Simulation summary

crystal	space group	system	method	theoretical Eg [eV]	observed
InGaN2	P3m1	-	DFT-PBEsol	0.21	In0.5Ga0.5N (alloy, wurtzite, P63mc): band gap = 1.75 eV (film, 295 K, optical absorption)
hexagonal VTaC2	P-6	-	DFT-PBEsol	0.00	-
tetragonal ZrO2	P42/nmc	(110)-plane biaxial strain: +1.5%, cell clamped out of plane	GLLB-SC	7.08	unstrained ZrO2 (tetragonal, P42/nmc): band gap = 5.8 eV
monoclinic Ni2Pd2GeSi3	Pm	sheared by +4.5% between the [010] and [100] axes	SCAN	0.00	-